Formula  Symmetry  System  Functional  Calculated direct band gap [eV]  measured
Ga2PAs  P-4m2, #115  -  r2SCAN0  2.666  GaP0.5As0.5 (alloy, F-43m): smallest direct gap 2.04 eV (polycrystal, 1e+17 carriers per cm³, 300 K, electroreflectance)
cubic barium metatitanate  Pm-3m, #221  -  HSE06  3.192  band gap 3.41 eV (thermal gap from high-temperature equilibrium conductivity (above 600 C), conductivity minimum vs PO2)
In4AlGa3P6As2  Pm, #6  -2.4% equibiaxial strain in (001), other strain components zero  PBE  0.279  -
Ta2O5  I4/mmm  -  SCAN  2.028  Ta2O5 (Amm2): band gap 4.0 eV (powder, diffuse reflectance)
ScAlSi2O7  C2  -  HSE06  6.551  -
ScInAl2O6  R3  +2% biaxial strain in the (11-20) plane, other dimensions held  TPSS  3.585  -
10H-zinc monosulfide  -  -  PBEsol+D3(BJ)  2.170  ZnS (zinc-blende, F-43m): band gap 3.67 eV (298 K, direct, optical absorption)
Li2ZrTeO6  R3, #146  ε_biax = +1.6% in the (0001) plane  LDA+SOC  3.490  -
Zn4S3Se  P3m1  +1.5% biaxial strain in the (11-20) plane  GW (G0W0@PBEsol)  2.427  -
SrCaTi2O6  Cmcm, #63  -  PBE  2.052  -
Pb3S2Se  I4/mmm, #139  +1.5% [001] uniaxial strain, lateral dimensions fixed  HSE06@PBE  0.769  -
SnSi7C8  Pm  +4.5% shear strain between [010] and [100]  HSE06@PBE  2.500  -